{"compound": "HfHgTe2", "space_group": "P3m1", "method": "PBEsol", "formation energy per atom [eV/atom]": -0.54}
{"compound": "Ti-Ta-Zn compound TiTaZn4", "space_group": "P4/mmm", "method": "MACE-MPA-0 (machine-learned potential)", "lowest zone-centre optic mode frequency (negative when imaginary) [cm^-1]": 80.70}
{"compound": "Pb3S2Se", "space_group": "I4/mmm", "system": "at a pressure of 1 GPa", "method": "HSE06", "calculated electronic band gap [eV]": 0.74}
{"compound": "Ru-Co-Ni compound RuCo2Ni2", "space_group": "R-3m", "system": "ε_biax = +1.6% in the (0001) plane", "method": "PBEsol+DMFT", "calculated electronic band gap [eV]": 0.00}
{"compound": "Ta-Ni-Ga compound TaNi2Ga", "space_group": "Fm-3m", "method": "PBEsol", "mean density of states in a window of roughly ±0.2 eV centred on E_F [states/eV per atom]": 0.548, "average Fermi velocity [10⁵ m/s]": 3.641}
{"compound": "InGa3Sb4", "space_group": "Pmm2", "method": "r²SCAN", "lowest zone-centre optic mode frequency (negative when imaginary) [cm^-1]": 43.83, "isotropic average of the lattice thermal conductivity tensor at 300 K [W/mK]": 16.36, "directionally averaged lattice thermal conductivity at 300 K without isotope scattering [W/mK]": 16.56}
{"compound": "W-Ti compound W3Ti", "space_group": "Ama2", "method": "PBEsol", "resistivity ρ at 300 K [uOhm cm]": 78.2}
{"compound": "Ca-Sc-Rh compound CaSc2Rh3", "space_group": "P4/mmm", "system": "using the CaSc2Pt3 cell parameters", "method": "HSE06", "remark": "without LO-TO splitting", "top zone-centre optical mode [cm^-1]": 261}
{"compound": "manganese gallium boride Mn2GaB6", "space_group": "R-3m", "method": "HSE06", "mean density of states in a window of roughly ±0.2 eV centred on E_F [states/eV per atom]": 0.171, "degree of spin polarisation around E_F [%]": 14.17, "max. atomic spin moment m_s [Bohr magnetons]": 4.069}
{"compound": "ScInN2", "space_group": "P4/nmm", "method": "LDA", "formation energy per atom [eV/atom]": -1.13}
{"compound": "Fr5HCl4", "space_group": "I4/m", "method": "HSE06", "calculated electronic band gap [eV]": 3.72}
{"compound": "barium strontium silver germanide BaSrAgGe", "space_group": "R3m", "method": "optB88-vdW", "mean density of states in a window of roughly ±0.2 eV centred on E_F [states/eV per atom]": 0.920, "average Fermi velocity [10⁵ m/s]": 2.307}
{"compound": "Nb-Pd compound NbPd2", "space_group": "Immm", "method": "HSE03", "atomic volume [Å³ per atom]": 15.5}
{"compound": "Nb-Rh-Au compound Nb6RhAu", "space_group": "Pm-3", "method": "PBEsol", "lowest zone-centre optic mode frequency (negative when imaginary) [cm^-1]": 84.11, "electron-phonon coupling constant λ": 0.854, "electronic mean free path ℓ at 300 K [nm]": 1.746}
{"compound": "yttrium scandium gallium nitride YSc2Ga2N5", "space_group": "I4/mmm", "method": "PBEsol", "atomic volume [Å³ per atom]": 11.4}
{"compound": "lead hafnium titanium selenide Pb2HfTiSe6", "space_group": "P-1", "method": "HSE06", "direction-averaged hole mass m_h (harmonic mean) [mₑ]": 0.542}
{"compound": "lead silver sulfide PbAg2S2", "space_group": "P-3m1", "system": "using the BaAg2S2 cell parameters", "method": "M08-SO", "calculated direct band gap [eV]": 2.983}
{"compound": "NbTi2SiC4", "space_group": "P3m1", "method": "MACE-MPA-0 (machine-learned potential)", "lowest zone-centre optic mode frequency (negative when imaginary) [cm^-1]": 78.69}
{"compound": "lead cadmium sulfide Pb2CdS3", "space_group": "Immm", "system": "ε_biax = +4.5% in the (001) plane", "method": "DD-RSH-CAM", "calculated electronic band gap [eV]": 1.10}
{"compound": "Si2Ge3C", "space_group": "Cm", "method": "HSE06", "mean density of states in a window of roughly ±0.2 eV centred on E_F [states/eV per atom]": 0.030}
{"compound": "BeZnPbTe3", "space_group": "Cc", "method": "r²SCAN", "lowest zone-centre optic mode frequency (negative when imaginary) [cm^-1]": 29.51}
{"compound": "MoCo", "space_group": "P4/mmm", "system": "+2% biaxial strain in the (001) plane, other dimensions held", "method": "r²SCAN", "average nearest-neighbor distance [Å]": 2.639, "minimum first-shell distance around Mo [Å]": 2.639, "longest center-to-vertex distance in the Mo coordination polyhedron [Å]": 2.678}
{"compound": "cobalt indium silicide CoInSi", "space_group": "P21/m", "system": "ε_biax = +2% in the (010) plane", "method": "r²SCAN", "atomic volume [Å³ per atom]": 15.7}
{"compound": "K2Ca2IBr5", "space_group": "P1", "method": "LDA", "remark": "doubtful: it includes the strain energy of another functional's geometry", "enthalpy of mixing ΔH_mix from the R-3 end members KCaBr3 and KCaI3 [meV atom⁻¹]": 2.981}
{"compound": "Ta-Mo-W compound Ta2MoW3", "space_group": "Cmmm", "method": "PBEsol+DMFT", "largest lasting magnetic moment of any d shell in the paramagnetic regime [Bohr magnetons]": 0.000, "maximum instantaneous local moment of a d shell [Bohr magnetons]": 1.732, "quasiparticle mass enhancement": 1.012}
{"compound": "AuNO3", "space_group": "R-3c", "method": "optB88-vdW", "average electron effective mass [mₑ]": 0.80}
{"compound": "In6GaP2As5", "space_group": "R3m", "method": "r²SCAN", "remark": "without LO-TO splitting", "top zone-centre optical mode [cm^-1]": 328}
{"compound": "InS", "space_group": "I4/mmm", "experimental value": "InS (Pnnm): volume = 23.29 Å³/atom (diffraction)", "method": "rev-vdW-DF2", "atomic volume [Å³ per atom]": 22.4}
{"compound": "Sn4AsSbBr2", "space_group": "P2/m", "system": "using the Pb4AsSbBr2 cell parameters", "method": "r²SCAN", "average nearest-neighbor distance [Å]": 3.078, "average of the 6 shortest interatomic distances from the Sn site [Å]": 3.201}
{"compound": "ThNBr", "space_group": "P4/nmm", "system": "ε_biax = -0.5% in the (001) plane", "method": "HSE06", "remark": "doubtful: it relaxed to a cell whose proportions differ from the given one's by over 8%; without LO-TO splitting", "top zone-centre optical mode [cm^-1]": 617}
{"compound": "Sb4Se3", "space_group": "R-3m", "method": "r²SCAN+D3(BJ)", "lowest zone-centre optic mode frequency (negative when imaginary) [cm^-1]": 26.77}
{"compound": "Li3MoS3F3", "space_group": "R3", "method": "DD-PBE0", "calculated electronic band gap [eV]": 1.29}